DFT results

Task: estimate the r2SCAN meta-GGA result for Y2ScTiGe2 (space group P42/mmc, no. 131).
Answer: ρ 5.16 g/cm^3, signed distance to the hull of all other phases (positive above) 13 meV atom⁻¹, cohesive energy (E_coh) 4.94 eV atom⁻¹ and D(E_F) 0.60 per eV per atom

Task: estimate the HSE06 hybrid DFT result for Ge2Si (space group Cmcm, no. 63).
Answer: theoretical band gap 0.72 eV

Q: What does r2SCAN meta-GGA give for Ag3Sb (space group Pmmn, no. 59)?
A: The cell volume per atom is 19.5 Å³ per atom.
In experiments on it, the volume is 19.03 Å³/atom (diffraction).

Q: What does r2SCAN meta-GGA give for the (01-12) surface of LaY(BO3)2 (space group R-3)?
A: The surface energy per unit area is 0.92 J/m2.

Task: estimate the r2SCAN meta-GGA result for neutral V_O in La6IrO12 (space group R-3, no. 148) (O-rich limit).
Answer: ΔE_f 2.73 eV

Task: estimate the r2SCAN+rVV10 result for Ba16OTe15 (space group Im-3m).
Answer: ρ 5.13 g/cm^3, signed distance to the hull of all other phases (positive above) 69 meV atom⁻¹ and cohesive energy (E_coh) 4.47 eV atom⁻¹

Q: What does r2SCAN meta-GGA give for the (010) face of CsCuThSe3 (space group Cmcm, no. 63)?
A: The surface energy per unit area is 0.24 J/m2.

Q: What does DFT (PBEsol) give for alpha-PbO2-type GeO2 (space group Pbcn)?
A: The theoretical smallest direct band-gap energy E_g,dir is 1.90 eV.
Experiment gives GeO2 (rutile, P42/mnm) a band gap of 4.68 eV (10 K, optical absorption).

Q: What does SCAN give for scheelite calcium tungstate?
A: The E_form is -2.88 eV atom⁻¹.
Experiment gives it a formation enthalpy of -392.5 kcal/mol (298 K).

Task: estimate the r2SCAN meta-GGA result for the (011) face of CuAlMo2O8 (space group P-1, no. 2).
Answer: surface energy per unit area 0.27 J/m2

Q: What does r2SCAN meta-GGA give for the (100) face of RbTl3Cr2V2Cl12 (space group Pm, no. 6)?
A: The surface energy per unit area is 0.14 J/m2.

Task: estimate the r2SCAN meta-GGA result for Sn7O8 (space group P21/c, no. 14).
Answer: E_form -1.45 eV atom⁻¹

Q: What does r2SCAN meta-GGA give for Gd17BiO27 (space group P3, no. 143)?
A: The elastic shear modulus is 53 GPa and the Young's modulus is 140 GPa.

Q: What does r2SCAN+U give for the (021) face of Ac3FeAl2O9 (space group C2/m, no. 12)?
A: The surface energy per unit area is 1.50 J/m2.

Task: estimate the r2SCAN meta-GGA result for La3CSb (space group Cmmm, no. 65).
Answer: cell volume per atom 28.1 Å³ per atom

Task: estimate the HSE06 hybrid DFT result for Li7CuAl8O16 (space group R-3m, no. 166).
Answer: ρ 3.76 g/cm^3 and signed distance to the hull of all other phases (positive above) 62 meV atom⁻¹